According to HSE03, a 2D sheet of Sb2SSeTe (#160) (3 monolayers) has a theoretical lowest direct bandgap of 0.566 eV.
According to DFT-PBE, the (11-20) surface of In4AlPAs4 (R3m) (6.4 Å film) has a theoretical lowest direct bandgap of 0.778 eV.
At the DFT-HSE06 level, a 2D sheet of Bi3SbTe6 (#6) (2 monolayers) shows a theoretical lowest direct bandgap of 0.833 eV.
At the DFT-PBE level, the (11-20) InAlAsSb surface (#160) (6.6 Å thick) shows a theoretical lowest direct bandgap of 0.578 eV.
At the r2SCAN+D3(BJ) level, a 2D sheet of SnO2 (stannic oxide) (#164) (2 monolayers) shows a theoretical lowest direct bandgap of 3.078 eV. In the lab, bulk SnO2 (P42/mnm) shows a band gap of 3.6 eV (bulk).
According to HSE06+D3(BJ)-ATM, the (010) surface of PdSeS (Pca21) (17.1 Å film) has a theoretical lowest direct bandgap of 0.758 eV. As measured, bulk PdSeS (alloy, Pbca) has a band gap of 0.65 eV.
At the HSE06@PBE level, HfZrO4 (HZO) (#59) shows a theoretical lowest direct bandgap of 6.273 eV.
According to LAK, the (11-20) surface of K4ZnP2 (R-3m) (5.7 Å film) has a theoretical lowest direct bandgap of 0.660 eV.
At the HSEsol level, ilmenite-type magnesium metagermanate (#148) shows a theoretical lowest direct bandgap of 5.778 eV. Experimentally, MgGeO3 (Pbca) has an optical gap of 5.68 eV (polycrystal, 295 K, diffuse reflectance).
At the DFT-PBE level, a (11-20)-oriented film of SrPbCl4 (~8 Å thick ({110} of the parent cubic lattice), outermost Pb replaced by Hg) shows a theoretical lowest direct bandgap of 2.343 eV.
According to HSE06@PBE, a sheet of Sb2SSeI2 (Pmc21) (1 layer) has a theoretical lowest direct bandgap of 2.415 eV.
At the PBE0@PBE level, BiInSe3 (#160) shows a theoretical lowest direct bandgap of 1.452 eV.
According to LDA (VWN), a (001)-oriented film of MgZnO2 (~9 Å thick ({100} of the parent cubic lattice), outermost Zn replaced by Sn) has a theoretical lowest direct bandgap of 2.377 eV.
At the PBE+D3(BJ) level, Al2TeSe (#160) shows a theoretical lowest direct bandgap of 1.297 eV.
According to HSE06@PBE, cooperite (platinum monosulfide) has a theoretical lowest direct bandgap of 1.669 eV. As measured, it has a band gap of 0.64 eV (thermal gap).
According to DFT-HSE06, the (11-20) surface plane of MgSnN2 (magnesium tin nitride) (#160) (6.8 Å thick) has a theoretical lowest direct bandgap of 1.365 eV. As measured, bulk MgSnN2 (alloy, Fm-3m) has a band gap of 2.3 eV.
At the DFT-PBEsol level, a (010)-oriented film of V2O5 (vanadia) (thickness ≈ 12 Å, S substituted for the outermost O) shows a theoretical lowest direct bandgap of 1.329 eV.
According to PBE0@PBE, the (110) IrSbS surface (#31) (12.1 Å thick) has a theoretical lowest direct bandgap of 1.442 eV.
At the PBEsol+D3(BJ) level, Ga4TeSeS2 (#8) shows a theoretical lowest direct bandgap of 0.929 eV.
At the DFT-PBEsol level, a 2D sheet of 1T-tin(IV) sulfide (1L) shows a theoretical lowest direct bandgap of 1.762 eV. In the lab, bulk SnS2 (P-3m1) shows a smallest direct gap of 2.88 eV (optical measurement).
At the revPBE+D3(BJ) level, Cu2InGaO4 (P-3m1) shows a theoretical lowest direct bandgap of 1.079 eV.
According to PBE+D3(BJ), a sheet of Ga2SeS (C2/m) (2 layers) has a theoretical lowest direct bandgap of 1.802 eV.
At the DFT-PBEsol level, the (001) surface of Li2TiF6 (P42/mnm) (13.4 Å film) shows a theoretical lowest direct bandgap of 4.733 eV.
At the DFT-HSE06 level, the (001) surface plane of ZrTiO4 (zirconium titanate) (#13) (10.2 Å thick) shows a theoretical lowest direct bandgap of 3.881 eV. Experimentally, bulk ZrTiO4 (alloy, Pbcn) has a band gap of 3.65 eV (diffuse reflectance at room temperature).